With rev-vdW-DF2, we obtain for Gd3Ga5O12 garnet a theoretical bandgap of 3.21 eV. Experiment gives it a band gap of 5.66 eV (single crystal, spectroscopic ellipsometry and transmittance). Calculations on atokite (Pd3Sn) with HSE yield a cell volume per atom of 16.0 Å³ per atom. Experimentally, it has a volume of 15.61 Å³/atom (diffraction). With PBE+D3, we obtain for Cr2O3 (space group R-3c) a compression modulus of 214 GPa. When it is measured, the bulk modulus is 232.5 GPa. Calculations on LaCuOS (lanthanum copper oxysulfide) (space group P4/nmm, tetragonal) with GGA-PBE yield a cell volume per atom of 17.1 Å³ per atom. When it is measured, the volume is 17.00 Å³/atom (diffraction). Calculations on WAl4 (space group Cm, monoclinic) with OFR2 yield a cell parameter a of 5.235 Å, a lattice parameter b of 17.653 Å, a c of 5.196 Å and a β of 99.90 degrees. With PBE0, we obtain for Sr2CuO2Cl2 (strontium copper oxychloride) (space group I4/mmm, tetragonal) an enthalpy of formation of -2.23 eV/atom. Calculations on MgO (space group Fm-3m) with rVV10 yield an enthalpy of formation of -2.92 eV/atom. In the lab, MgO (Fm-3m) shows a formation enthalpy of -612 kJ/mol (298 K). Calculations on La2O2(SO4) (lanthanum oxysulfate) (space group C2/c, monoclinic) with GGA-PBE yield a theoretical bandgap of 4.70 eV. When La2O2(SO4) (C2/c) is measured, the band gap is 5.3 eV (monoclinic). With RPBE, we obtain for LuNiSi3 (space group Cmmm, orthorhombic) a cell parameter a of 3.926 Å, a lattice parameter b of 21.030 Å and a c of 3.932 Å. With r²SCAN+rVV10, we obtain for EuWO4 (space group I41/a) a cell parameter a of 5.349 Å and a c of 11.625 Å. As measured, it has a = 5.411, c = 11.936 Å (scheelite type). Calculations on YNiAl (space group P-62m, hexagonal) with vdW-DF-cx yield a cell parameter a of 6.889 Å and a c of 3.884 Å. In the lab, it shows a = 7.045, c = 3.845 Å (hexagonal ZrNiAl type, 300 K, powder XRD). With MS2, we obtain for Pb5Ge3O11 (space group P3) a cell volume per atom of 17.1 Å³ per atom. Experiment gives Pb5Ge3O11 (P3) a volume of 16.95 Å³/atom (298 K, diffraction). With optB88-vdW, we obtain for perovskite KMgF3 (space group Pm-3m) a polycrystalline shear modulus G of 48.3 GPa, a Young's modulus of a randomly oriented polycrystal of 119 GPa, an isotropic Poisson's ratio of 0.230, a C11 of 139 GPa, a C12 of 40.6 GPa and a C13 of 40.6 GPa. When KMgF3 (Pm-3m) is measured, the shear modulus is 48.86 GPa (cubic perovskite, 298 K, Hill average of single-crystal elastic constants, ultrasonic pulse), the Poisson's ratio is 0.234 (cubic perovskite, 298 K, Hill average of single-crystal elastic constants, ultrasonic pulse), the C11 is 138.5 GPa (298 K, ultrasonic pulse superposition) and the C12 is 44.1 GPa (298 K, ultrasonic pulse superposition). With PBE+D3, we obtain for Li3NiCoMnO6 (space group C2) a theoretical bandgap of 0.92 eV. Calculations on BaCuTeF (space group P4/nmm, tetragonal) with GGA-PBE yield an enthalpy of formation of -1.94 eV/atom. With DD-RSH-CAM, we obtain for ErBiW2O9 (space group Pnma, orthorhombic) (structure from r2SCAN relaxation) (remark: 4f levels left out) a theoretical direct band gap of 5.32 eV. With MS2, we obtain for galena (lead sulfide) (space group Fm-3m, cubic) an enthalpy of formation of -0.52 eV/atom. Experiment gives it a formation enthalpy of -0.5095 eV/atom (single crystal, 298.15 K). With PBE+D3, we obtain for mercury indium sulfide thiospinel a cell volume per atom of 23.3 Å³ per atom. Measurements on it find a volume of 22.57 Å³/atom (diffraction). With HSE, we obtain for Sb2O5 (space group C2/c) an enthalpy of formation of -1.23 eV/atom. In the lab, it shows a formation enthalpy of -971.9 kJ/mol (298 K, Barin thermochemical tables). With PBE0, we obtain for O'3-NaNiO2 (space group C2/m) a theoretical direct band gap of 3.43 eV. With HISS, we obtain for orthorhombic molybdenum trioxide (geometry optimized at the r²SCAN+rVV10 level) a theoretical direct band gap of 4.93 eV. Experiment gives MoO3 (orthorhombic alpha-MoO3, Pnma) a smallest direct gap of 3.2 eV (nanostructure, diffuse reflectance spectroscopy). With revPBE, we obtain for Mg3Al2Si3O12 garnet an enthalpy of formation of -2.65 eV/atom. Experimentally, Mg3Al2Si3O12 (Ia-3d) has a formation enthalpy of -6286.5 kJ/mol (pyrope, 298 K, assessed for consistency with phase equilibria). Calculations on rock-salt rubidium iodide (structure relaxed with r2SCAN+D4) with r²SCAN (remark: of the electrons alone, at long wavelengths) yield a refractive index n of 1.63 and a linear birefringence of 0.000. Measurements on it find a refractive index of 1.605 (long-wavelength limit, n infinity). Calculations on hexagonal MnPtGa (space group P63/mmc) with vdW-DF-cx yield a Mn spin moment of 3.49 μ_B. With evGW0, we obtain for Cs3Sb2Br9 (cesium antimony bromide) (space group P-3m1, trigonal) (geometry optimized at the r²SCAN+rVV10 level) a theoretical bandgap of 3.33 eV. In experiments on it, the optical gap is 2.5 eV (layered vacancy-ordered perovskite, powder, UV-vis reflectance). With r²SCANh, we obtain for B2 YCu a cell parameter a of 3.468 Å. In experiments on YCu (Pm-3m), a = 3.477 Å (300 K). With vdW-DF3-opt2, we obtain for AlB2-type chromium diboride a cell volume per atom of 7.6 Å³ per atom. In the lab, CrB2 (P6/mmm) shows a volume of 7.82 Å³/atom (diffraction). With BEEF-vdW, we obtain for Tl2Hg3Se4 (space group C2/c, monoclinic) a cell parameter a of 12.771 Å, a lattice parameter b of 7.060 Å, a c of 14.491 Å and a β of 113.24 degrees. With r²SCAN+D4, we obtain for spinel CoCr2O4 (space group Fd-3m) a magnetic moment per atom of 0.43 μB per atom. As measured, CoCr2O4 (Fd-3m) has a saturation moment per atom of 0.01143 μB (normal cubic spinel, single crystal, magnetometry). With DFT-LDA, we obtain for orthorhombic OsB2 (space group Pmmn) a cell volume per atom of 8.9 Å³ per atom. As measured, it has a volume of 9.14 Å³/atom (diffraction). Calculations on monazite lanthanum phosphate with r²SCAN yield an enthalpy of formation of -3.26 eV/atom. As measured, it has a formation enthalpy of -1994 kJ/mol (powder, 298 K, oxide melt solution calorimetry). Calculations on foordite tin niobate with HSE yield a cell volume per atom of 13.0 Å³ per atom. Experiment gives it a volume of 12.87 Å³/atom (diffraction).